DFT results

rhombohedral Mg₄Zn₃O₇ (R3̄m, #166), -3% (0001) biaxial strain, out-of-plane dimension fixed by r²SCAN → computed bandgap 3.40 eV
hexagonal VGe₂ (P6₂22, #180), (0001)-plane biaxial strain: +1% by MGGAC → computed bandgap 0.00 eV
hexagonal TiSe₂ (P6₃mc, #186), +1.6% (0001) biaxial strain, out-of-plane dimension fixed by r²SCAN+rVV10 → computed bandgap 0.00 eV; vs experimental value: unstrained TiSe2 (P-3m1): band gap = 0.07 eV
tetragonal NaCd₂InS₄ (I4̄2m, #121), lattice parameters set to AgCd₂InS₄ values by HSE → computed bandgap 2.72 eV
rhombohedral Tl₆WO₁₂ (R3̄, #148), under +6.75% shear between [112̄0] and [0001] by revPBE0 → computed bandgap 2.07 eV
W2Ru3Ni (Cm), +1.2% biaxial strain in the (100) plane by HSE → computed bandgap 0.00 eV
monoclinic Y₅Mo₂Se₁₂ (C2/m, #12) by BEEF-vdW → computed bandgap 0.00 eV
SrRu2S6 (P-31m) by r²SCANh → computed bandgap 0.45 eV